PBE+D3(BJ) predicts that MoSSe (Cm) (-2.4% biaxial strain in the (100) plane) has a hole effective mass (harmonic mean over directions) of 1.003 m_e, an energy difference ΔE with respect to the unstrained lattice of 17.93 meV atom⁻¹ and a mean in-plane normal stress in the tension-positive convention of -6.538 GPa. GGA-PBEsol gives Sr$_4$CuCoN$_4$ (strontium copper cobalt nitride) (C2/m) (biaxially strained by +0.5% in the (001) plane) an energy difference ΔE with respect to the unstrained lattice of 0.304 meV atom⁻¹. MACE-MPA-0 (machine-learned potential) gives stannite SnHgCu$_2$Se$_4$ (I$\bar{4}$2m) a ΔH$_f$ of -0.29 eV atom⁻¹. GGA-PBE predicts that cubic double perovskite MoZnSr$_2$O$_6$ (at p = 2.5 GPa) (remark: without LO-TO splitting) has a maximum zone-center phonon frequency (no LO-TO splitting) of 816 1/cm. r²SCAN gives rhombohedral Al₂YLuO₆ (R32, no. 155) (at 1.5 GPa) a dilatation ΔV/V of -0.688 %. PET-OMAD-S (machine-learned potential) gives BaAgAs (barium silver arsenide) (P6$_3$/mmc) an atomic volume of 26.9 Å^3/atom. Measurements on it find a volume of 27.32 Å³/atom (diffraction). rev-vdW-DF2 predicts that 1T-NiTe$_2$ (P$\bar{3}$m1) has an atomic volume of 22.6 Å^3/atom. As measured, NiTe2 (P-3m1) has a volume of 22.94 Å³/atom (diffraction). Stillinger-Weber (force field) gives ordered CdS$_{0.25}$Se$_{0.25}$Te$_{0.5}$ (Pm) an isotropic shear modulus μ (Hill approximation) of 25.26 GPa and an E$_{Hill}$ of 64.50 GPa. MACE-MPA-0 (machine-learned potential) gives ordered Na$_{0.5}$Li$_{0.5}$Sn$_2$O$_3$ (P$\bar{3}$m1) (remark: without LO-TO splitting) a maximum zone-center phonon frequency (no LO-TO splitting) of 531 1/cm. GGA-PBE predicts that WGeSi (I4mm) has an atomic volume of 14.5 Å^3/atom. optB88-vdW gives ZrNb$_3$C$_4$ (zirconium niobium carbide) (R$\bar{3}$m) (biaxially strained by +1% in the (0001) plane) a near-Fermi-level density of states (DOS, window half-width ≈ 0.2 eV) of 0.334 states/eV per atom. WC predicts that ordered Zr$_{0.5}$Ti$_{0.5}$O$_2$ (P$\bar{4}$m2) (remark: doubtful) has a hole effective mass (harmonic mean over directions) of 1.196 m_e. GGA-PBE gives BaRbFe$_4$As$_4$ (barium rubidium iron arsenide) (Cmmm) (spin-unpolarized) an atomic volume of 20.1 Å^3/atom. GGA-PBEsol predicts that cubic ZrBaO$_3$ (Pm$\bar{3}$m) (at p = 6 GPa) (remark: doubtful) has a hole effective mass (harmonic mean over directions) of 1.105 m_e. PBE+D3(BJ) predicts that ReSSe (P$\bar{6}$m2) (lattice parameters set to WSSe values) has a near-Fermi-level density of states (DOS, window half-width ≈ 0.2 eV) of 0.839 states/eV per atom, a near-E$_F$ spin polarization of 14.72 % and a maximum atom-resolved spin moment of 0.396 μB. r²SCAN gives Pb2NbTiO6 (P4/mmm) an atomic volume of 12.8 Å^3/atom. GGA-PBE gives WMo$_6$CrN$_8$ (tungsten molybdenum chromium nitride) (Pm) (biaxially strained by +1% in the (001) plane) a near-Fermi-level density of states (DOS, window half-width ≈ 0.4 eV) of 0.467 states/eV per atom. MACE-MPA-0 (machine-learned potential) predicts that ordered Sr$_{0.875}$Ca$_{0.125}$SnO$_3$ (Pm$\bar{3}$m) has a min. optical phonon freq. at Γ (imag. as negative) of -185.8 1/cm. PET-OMat-S (machine-learned potential) gives AlN (aluminum nitride) a ΔE (vs. P63/mmc phase) of -114.6 meV atom⁻¹. GW (G₀W₀@PBE) predicts that wurtzite Si$_{0.5}$Ge$_{0.5}$ (P6$_3$mc) has a calculated min. direct gap of 0.774 eV. GGA-PBEsol predicts that Ni$_2$CuInSb (nickel copper indium antimonide) (P3m1) has a near-Fermi-level density of states (DOS, window half-width ≈ 0.2 eV) of 0.357 states/eV per atom. rVV10 predicts that gamma-InSe has an atomic volume of 30.6 Å^3/atom. PBE+D3(BJ) predicts that ordered W$_{0.75}$Mo$_{0.25}$Se$_{1.5}$Te$_{0.5}$ (Pmm2) (+2% [001] uniaxial strain) has a calculated min. direct gap of 0.836 eV. PET-OMat-S (machine-learned potential) gives ordered Sn$_{0.25}$Ge$_{0.75}$Se (Cm) (remark: doubtful: it includes the strain energy of another functional's geometry) an energy relative to the Pm ordering of -3.648 meV atom⁻¹. r²SCAN predicts that Ge2ZrTiO6 (Pmm2) (remark: doubtful: it includes the strain energy of another functional's geometry) has a ΔH$_f$ of -2.34 eV atom⁻¹. MS2 predicts that HfZr$_2$Ti$_3$N$_6$ (hafnium zirconium titanium nitride) (P3m1) has a near-Fermi-level density of states (DOS, window half-width ≈ 0.4 eV) of 0.374 states/eV per atom. PET-OMat-S (machine-learned potential) predicts that SnSSe (R3m) has a single-crystal elastic constant C44 of 22.00 GPa. DFT-LDA gives ScGe$_2$SbSe$_5$ (P3m1) a ΔH$_f$ of -0.64 eV atom⁻¹. r²SCAN predicts that β′-ZnAg (Pm$\bar{3}$m) (biaxially strained by -2% in the (001) plane) has an atomic volume of 15.4 Å^3/atom. Measurements on unstrained ZnAg (Pm-3m) find a volume of 15.72 Å³/atom (diffraction). DFT-LDA gives NbSnS2Se2 (P3m1) a near-Fermi-level density of states (DOS, window half-width ≈ 0.2 eV) of 0.545 states/eV per atom. GGA-PBE predicts that Ni5B (I4/mmm) (on the lattice of Pd5B) has a near-Fermi-level density of states (DOS, window half-width ≈ 0.2 eV) of 1.478 states/eV per atom, a near-E$_F$ spin polarization of -62.26 % and a maximum atom-resolved spin moment of 0.715 μB. GGA-PBE predicts that GaAlN2 (Pmn21) (+1.6% biaxial strain in the (001) plane) has a distance from gallium to the furthest atom in its first coordination sphere of 2.001 Å and a (001) out-of-plane strain of -0.759 %.